First-principles data

- TiMoAuAl [Pmmm]: optB88-vdW electronic DOS in a window of about ±0.2 eV centered on the Fermi energy 0.646 states/eV per atom, Fermi velocity averaged over the Fermi surface 3.040 10⁵ m/s
- cubic KTO: HSE06 computed minimum vertical band gap 4.168 eV; vs expt.: smallest direct gap 4.15 eV (295 K, spectroscopic ellipsometry)